Computed values

formula, space group, case, method, remark, result, measured
orthorhombic Sr2La2O5, "Cmce, No. 64", "(001) surface, 13.6 Å film", hybrid DFT (HSE06), -, surface energy σ 1.32 J/m^2, -
tetragonal V4Cr5, "I4/mmm, No. 139", "(110) surface, 6.1 Å film", DFT (PBEsol), -, surface energy σ 3.25 J/m^2, -
monoclinic Mo4Al4B15C, "Cm, No. 8", -, SG4, -, D(E) averaged from about 0.4 eV below to about 0.4 eV above E_F 0.289 states/eV per atom, -
1T-HfSe2, P-3m1, "sheet, 1 layer", PBE0@PBE, -, theoretical minimum vertical band gap 3.140 eV, "bulk HfSe2 (1T, P-3m1): smallest direct gap = 2.02 eV (reflectivity)"
IrInO4, P21/c, "(001) surface, 7.8 Å film", r²SCAN+SOC, -, ionization potential (IP) 5.86 eV, -
BaMgPdZn, R3m, "neutral Pd interstitial, 32-atom cell, from the pure elements", DFT (PBEsol), -, formation energy -0.19 eV, -
tetragonal TiNb2CN2, "I4/mmm, No. 139", "(110) surface, 6.5 Å film", hybrid DFT (HSE06), -, theoretical VBM–CBM gap 0.00 eV, -
orthorhombic TlGaO2, "Ima2, No. 46", -, MACE-MPA-0 (machine-learned potential), -, G_VRH 18.61 GPa; Young's modulus E in the Hill approximation 50.85 GPa; Poisson's ratio (Hill) 0.366; v_L (polycrystal) 3.393 km/s; v_t (polycrystal) 1.560 km/s; Debye temperature Θ_D from the average sound velocity 205.1 K, -
tetragonal scheelite bismuth vanadate, -, "(101) surface, 9.3 Å film", DFT (r2SCAN), -, CBM depth below vacuum 3.48 eV, -
tetragonal FePd8, "I4/mmm, No. 139", -, DFT (r2SCAN), -, D(E) averaged from about 0.4 eV below to about 0.4 eV above E_F 0.841 states/eV per atom; spin polarisation in the vicinity of the Fermi level -29.73 %; maximum site-projected spin moment 3.516 μ_B, -
γ-TiCu, -, "substitutional Ta impurity at the Ti site, 1 in 16", DFT (r2SCAN), -, substitution energy E_sub 0.31 eV, -
orthorhombic BaO3, "Aea2, No. 41", "substitutional P impurity at the O site (5-fold site), 8.33% P", DFT (PBEsol), -, theoretical HOMO-LUMO energy gap ΔE_HL 0.586 eV, -
monoclinic In5Ga2P2As5, "Cm, No. 8", "substitutional S impurity at the P site (next to 1 Ga and 3 In), 1 in 6", DFT (PBEsol), -, theoretical HOMO-LUMO energy gap ΔE_HL 0.000 eV, -
hexagonal ZrCuAl, "P-6m2, No. 187", "(11-20) surface, 4.2 Å film", WC, doubtful: it includes the strain energy of another functional's geometry, surface energy σ 2.04 J/m^2, -
In5P2As3, C2, "N substituting for P, 1 in 6", BLYP+D3(BJ), doubtful: it includes the strain energy of another functional's geometry, substitution energy E_sub 0.70 eV, -
tetragonal ordered Mg0.5Zn0.5La, "P4/mmm, No. 123", "substitutional Hf impurity at the La site, 1 in 16", DFT (r2SCAN), -, D(E) averaged from about 0.4 eV below to about 0.4 eV above E_F 0.887 states/eV per atom, -
tetragonal Mg2PdZn5, "I4/mmm, No. 139", -, HISS, -, D(E) averaged from about 0.4 eV below to about 0.4 eV above E_F 0.255 states/eV per atom, -
orthorhombic Nb2Co3Cu, "Ama2, No. 40", "(110) surface, 8.5 Å film", vdW-DF2, -, magnetic moment 0.38 μB/atom, -
CoInAgCu2, Cmcm, -, PBEsol+SOC, -, magnetic moment 0.32 μB/atom, -
tetragonal ordered Hf0.2Zr0.8N, "I4/mmm, No. 139", -, WC, -, formation energy per atom -1.95 eV per atom, -
monoclinic PtS2O8, "C2/m, No. 12", "neutral Cu at an interstitial site, 33-atom cell", revM11, -, theoretical largest E_g near the Fermi energy 8.141 eV; theoretical HOMO-LUMO energy gap ΔE_HL 8.141 eV; total spin moment per cell 1 μ_B; maximum site-projected spin moment 0.671 μ_B, -
tetragonal SrMo2Si2C, "P4/mmm, No. 123", "substitutional N impurity at the C site, 1 in 4", hybrid DFT (HSE06), -, D(E) averaged from about 0.4 eV below to about 0.4 eV above E_F 0.305 states/eV per atom, -
cubic Sr4Sb3, "I-43d, No. 220", "neutral Sb antisite on the Sr site, 28-atom cell, Sr-rich", hybrid DFT (HSE06), doubtful: it includes the strain energy of another functional's geometry, formation energy 4.28 eV, -
tetragonal BaAg2In2, "P4/nmm, No. 129", "(100) surface, 4.8 Å film", WC, "doubtful: the cells may differ in a second way, such as a distortion that only some of them made, so their differences needn't come from the stated change", WF 3.16 eV, -